Computed values

## tetragonal CoCu2Se4Sn (No. 121)
DFT-r2SCAN results
cell length a: 5.666 Å
lattice parameter c: 11.28 Å
ρ: 5.692 g/cm^3
mean distance to the closest neighbouring atom: 2.428 Å
experimental value: a = 5.677, c = 11.332 Å (stannite, powder XRD), density 5.6699 g/cm³ (tetragonal, calculated from X-ray cell)

## monoclinic GaN6Sc5 (No. 12), +1% (001) biaxial strain
DFT-HSE06 results
cell length a: 5.518 Å
unit-cell parameter b: 9.552 Å
lattice parameter c: 5.448 Å
ρ: 4.653 g/cm^3
mean distance to the closest neighbouring atom: 2.230 Å
smallest first-neighbour distance of scandium: 2.228 Å

## tetragonal As2Cu6La (No. 123)
DFT-r2SCAN results
cell length a: 3.998 Å
lattice parameter c: 8.748 Å
ρ: 7.955 g/cm^3
mean distance to the closest neighbouring atom: 2.530 Å

## orthorhombic Eu2O7Ta2 (No. 63)
PBE+U results
cell length a: 3.988 Å
unit-cell parameter b: 27.66 Å
lattice parameter c: 5.747 Å
experimental value: a = 3.954, b = 27.142, c = 5.692 Å (diffraction, on the paper's own axes)

## triclinic S4Se2Sn2W (No. 2), C2/m site ordering
r2SCAN+rVV10 results
cell length a: 3.555 Å
unit-cell parameter b: 7.057 Å
lattice parameter c: 8.702 Å
ρ: 5.689 g/cm^3
mean distance to the closest neighbouring atom: 2.505 Å

## triclinic ordered ZrMo1.5W0.5O8 (No. 1)
DFT-r2SCAN results
cell length a: 6.991 Å
unit-cell parameter b: 6.997 Å
lattice parameter c: 7.489 Å
ρ: 5.258 g/cm^3
mean distance to the closest neighbouring atom: 1.834 Å
smallest first-neighbour distance of tungsten: 1.717 Å

## trigonal ordered In0.5Ga0.5P (No. 156), -3% (0001) biaxial strain
DFT-HSE06 results
cell length a: 3.882 Å
lattice parameter c: 20.15 Å
ρ: 4.670 g/cm^3
mean distance to the closest neighbouring atom: 2.409 Å
smallest first-neighbour distance of gallium: 2.356 Å
longest Ga–X distance (X = first-shell neighbor): 2.377 Å

## trigonal Nb2SeTe5Zr (No. 156), -1.2% (0001) biaxial strain
r2SCAN+D3(BJ) results
cell length a: 3.687 Å
lattice parameter c: 20.29 Å
ρ: 6.911 g/cm^3
mean distance to the closest neighbouring atom: 2.780 Å
smallest first-neighbour distance of niobium: 2.621 Å
longest Nb–X distance (X = first-shell neighbor): 2.815 Å